First-principles data

In$_{2}$V$_{4}$CN(10$\bar{1}$0) surface in P$\bar{3}$m1 (10.3 Å film) was studied in GGA-PBEsol, where its magnetic moment equals 0.10 μB/atom.

SnV$_{8}$(101) surface in I4/mmm (5.8 Å film) was studied in GGA-PBEsol, where its near-Fermi-level density of states (DOS, window half-width ≈ 0.2 eV) equals 1.448 states/eV per atom.

Within HSE, the (100) surface of Cs2MoOF5 in I4mm (6.4 Å film) is found to have a magnetic moment of 0.11 μB/atom.

Within GAM, Va$_{Cs}^{×}$ (8-fold site) in OsCs$_{3}$O$_{4}$ in I4/mmm (32-atom cell) is found to have a near-Fermi-level density of states (DOS, window half-width ≈ 0.4 eV) of 0.433 states/eV per atom, a spin polarization P close to the Fermi level of 62.85 %, a net spin magnetization integrated over the cell of 2.998 μ_B and a largest single-site spin moment (m$_{max}$) of 0.453 μ_B.

Within GGA-PBEsol, Sn$_{In}$ in In$_{2}$Ni$_{6}$N in Fm$\bar{3}$m (1 in 8) is found to have a substitution energy of -0.10 eV.

Within rVV10, a sheet of ZrBrCl in R3m (2 layers) (remark: doubtful) is found to have a CBM depth below vacuum of 3.74 eV.

Within LDA, Va$_{P}^{×}$ (site 3 of 8) in Al$_{4}$GaIn$_{3}$P$_{8}$ in Pm (32-atom cell, from the pure elements) (remark: doubtful: it includes the strain energy of another functional's geometry) is found to have a formation energy of 3.16 eV.

Within GGA-PBEsol, H$_{i}^{×}$ in Na$_{3}$Fr$_{2}$Br$_{5}$ in C2/m (30-atom cell) is found to have a net spin magnetization integrated over the cell of 1 μ_B and a largest single-site spin moment (m$_{max}$) of 0.661 μ_B.

Within HSE06+D3(BJ), a sheet of HfSTe in P3m1 (3 layers) is found to have a valence band maximum below the vacuum level of 4.92 eV.

Within DD-RSH-CAM, FePO$_{4}$ in C2 is found to have a computed largest E$_{g}$ near the Fermi energy of 8.021 eV, a computed energy of the lowest unoccupied state relative to the highest occupied state of 8.021 eV and a largest single-site spin moment (m$_{max}$) of 4.303 μ_B. Experimentally, FePO4 (Pnma) has an ordered moment of 4.15 μB (for Fe, at 2 K, by neutron diffraction, on a powder).

HfZr4Se10 in C2/m was studied in HSE06+D3, where its V/N equals 25.9 Å3/atom.

Within GGA-PBEsol, RhTa$_{3}$ in Pm$\bar{3}$n is found to have a near-Fermi-level density of states (DOS, window half-width ≈ 0.4 eV) of 0.668 states/eV per atom.

TeSe$_{2}$ in C2 was studied in HISS, where its computed largest E$_{g}$ near the Fermi energy equals 1.520 eV and its computed energy of the lowest unoccupied state relative to the highest occupied state equals 1.520 eV.

AlIn$_{4}$P$_{3}$As$_{2}$ in I$\bar{4}$m2 was studied in r²SCAN, where its hole effective mass (harmonic mean over directions) equals 0.171 m_e.

Within HSE, P$_{O}$ (2-fold site) in RbIO$_{3}$ in Pmn2$_{1}$ (1 in 24) is found to have a computed largest E$_{g}$ near the Fermi energy of 1.646 eV, a computed energy of the lowest unoccupied state relative to the highest occupied state of 1.579 eV, a net spin magnetization integrated over the cell of 1 μ_B and a largest single-site spin moment (m$_{max}$) of 0.495 μ_B. In the lab, undoped RbIO3 (R3m) shows an optical gap of 4.0 eV (at an unstated temperature).

Ga3BP4 in Amm2 was studied in HSE, where its computed largest E$_{g}$ near the Fermi energy equals 1.560 eV and its computed energy of the lowest unoccupied state relative to the highest occupied state equals 1.560 eV.

Within r2SCAN+SOC, Ta substituting for Zr in ZrCu2Sn in P63/mmc (1 in 8) is found to have a near-Fermi-level density of states (DOS, window half-width ≈ 0.4 eV) of 0.368 states/eV per atom.

A neutral Ge-on-Nb antisite in NbPtGe in P-6m2 (36-atom cell) was studied in HSE, where its near-Fermi-level density of states (DOS, window half-width ≈ 0.4 eV) equals 0.456 states/eV per atom.

Mo$_{2}$Ti(0001) surface in P$\bar{3}$m1 (8.3 Å film) was studied in r2SCAN+rVV10+SOC, where its work function Φ equals 3.88 eV.

Pt substituting for Rh in a sheet of RhAlCl6 (1 in 4) was studied in PET-OMat-S (machine-learned potential), where its substitution energy equals 1.28 eV.

Sn$_{2}$GaMg$_{9}$ in P4/mmm was studied in LDA, where its near-Fermi-level density of states (DOS, window half-width ≈ 0.4 eV) equals 0.386 states/eV per atom.

Within MS-B86bl, Va$_{Ir}^{×}$ (next to 4 Ir and 8 Rh) in Rh$_{2}$Ir$_{3}$ in I4/mmm (25-atom cell) is found to have a near-Fermi-level density of states (DOS, window half-width ≈ 0.4 eV) of 1.035 states/eV per atom.

Cd$_{Ag}$ (next to 7 Ag, 2 Au and 2 Ga) in GaAg$_{7}$Au$_{3}$ in P3 (1 in 21) was studied in MACE-MPA-0 (machine-learned potential), where its substitution energy equals -0.15 eV.

Within r2SCAN+D3(BJ)-ATM, N$_{O}$ (site 1 of 2) in Bi$_{2}$MgO$_{6}$ in P4$_{2}$/mnm (1 in 24) is found to have a net spin magnetization integrated over the cell of 1 μ_B and a largest single-site spin moment (m$_{max}$) of 0.856 μ_B.

Within HSE, Va$_{Mn}^{×}$ in MnCsF$_{4}$ in P4/n (24-atom cell) is found to have a net spin magnetization integrated over the cell of 11 μ_B and a largest single-site spin moment (m$_{max}$) of 3.404 μ_B.

Within GGA-PBEsol, AlCu$_{3}$Ag$_{4}$(11$\bar{2}$0) surface in R3m (7.0 Å film) is found to have a work function Φ of 4.34 eV.

Within TASK, Ru$_{Ca}$ in CaF$_{2}$ in Fm$\bar{3}$m (1 in 8) is found to have a net spin magnetization integrated over the cell of 4 μ_B and a largest single-site spin moment (m$_{max}$) of 3.574 μ_B.

Within LDA, HgPdCs$_{2}$Cl$_{6}$(100) surface in I4/mmm (14.8 Å film) is found to have a CBM depth below vacuum of 4.94 eV.

A thin film exposing the (001) face of SnPd$_{2}$Ca (about 11 Å thick (on the ordered crystal's own axes)) was studied in HSE, where its computed VBM–CBM gap equals 0.00 eV.

Al$_{6}$AuAg$_{7}$ in Amm2 was studied in GGA-PBEsol, where its near-Fermi-level density of states (DOS, window half-width ≈ 0.4 eV) equals 0.251 states/eV per atom.

Zn$_{5}$Cd$_{3}$S$_{5}$Se$_{3}$ in P1 was studied in HSE, where its computed largest E$_{g}$ near the Fermi energy equals 2.218 eV and its computed energy of the lowest unoccupied state relative to the highest occupied state equals 2.218 eV.

Ni$_{2}$Co$_{3}$(11$\bar{2}$0) surface in R$\bar{3}$m (7.3 Å film) was studied in SevenNet-0 (machine-learned potential), where its specific surface energy equals 2.19 J/m2.